Computed values

1. karelianite (vanadium sesquioxide): HSE06, on the structure from r²SCAN+U ion-clamped dielectric constant 5.70
2. alpha-samarium metaborate: HSE06 ion-clamped dielectric constant 3.03, lowest optical phonon frequency at Γ 95 cm⁻¹, maximum phonon frequency ω_max at Γ (with NAC) 1590 cm⁻¹
3. Ca1 Nb2 O4 [Pbcm]: r2SCAN ion-clamped dielectric constant 7.91, lowest optical phonon frequency at Γ 48 cm⁻¹, maximum phonon frequency ω_max at Γ (with NAC) 716 cm⁻¹
4. orthorhombic CaZrO3 [Pnma]: r2SCAN ion-clamped dielectric constant 4.26, lowest optical phonon frequency at Γ 91 cm⁻¹, maximum phonon frequency ω_max at Γ (with NAC) 770 cm⁻¹, average polar-mode frequency ⟨ω⟩ 138 cm⁻¹
5. In3AlSb4 [P-43m]: HSEsol ion-clamped dielectric constant 12.39, lowest optical phonon frequency at Γ 43 cm⁻¹, maximum phonon frequency ω_max at Γ (with NAC) 307 cm⁻¹
6. Al2 O7 Si2 [C2/c]: HSE06 ion-clamped dielectric constant 2.65, lowest optical phonon frequency at Γ 131 cm⁻¹, maximum phonon frequency ω_max at Γ (with NAC) 1190 cm⁻¹
7. N2 Si1 [Pa-3]: r2SCAN ion-clamped dielectric constant 5.20, minimum optical vibrational frequency 419 cm⁻¹, maximum phonon frequency ω_max at Γ (with NAC) 1019 cm⁻¹, 1/ε∞ − 1/ε_0 0.0984
8. Ga2 In1 N3 [Cmc21]: r2SCAN ion-clamped dielectric constant 6.13, lowest optical phonon frequency at Γ 114 cm⁻¹, maximum phonon frequency ω_max at Γ (with NAC) 704 cm⁻¹, average polar-mode frequency ⟨ω⟩ 445 cm⁻¹ [experiment: Ga2 In1 N3 (alloy, P63mc): electronic permittivity = 5.48 (film, NIR-UV spectroscopic ellipsometry)]